First-principles data

Compound & Space group & Case & Functional & Remark & Calculated band-gap energy [eV] & observed \\
\hline
Pb2SSe(10-10) & R-3m & 6.1 Å film & LDA & doubtful: the gap is so narrow that the bands may be crossed or inverted & 0.10 & bulk PbS0.5Se0.5 (alloy, Fm-3m): band gap 0.33 eV (300 K) \\
cubic perovskite CsSnCl3 & - & - & HSE06 & - & 1.51 & optical gap 2.83 eV (at room temperature, by diffuse reflectance, on a powder) \\
beta-tin Si & I41/amd & (110) surface, 21.9 Å film & WC & - & 0.00 & bulk Si (diamond structure, Fd-3m): band gap 1.12 eV \\
GaAlB2N4 & Cm & - & PBE & - & 4.02 & - \\
In2GaS3 & - & freestanding sheet & SCAN & - & 2.07 & - \\
GeC2Si5 & Amm2 & - & PBEsol & - & 0.00 & - \\
δ-ZnCl2(100) & - & 9.6 Å film & PBEsol & - & 3.25 & - \\
HfO2 & - & (001) surface slab, about 8 Å thick, with W for the outermost Hf & HSE06@PBE & - & 1.35 & - \\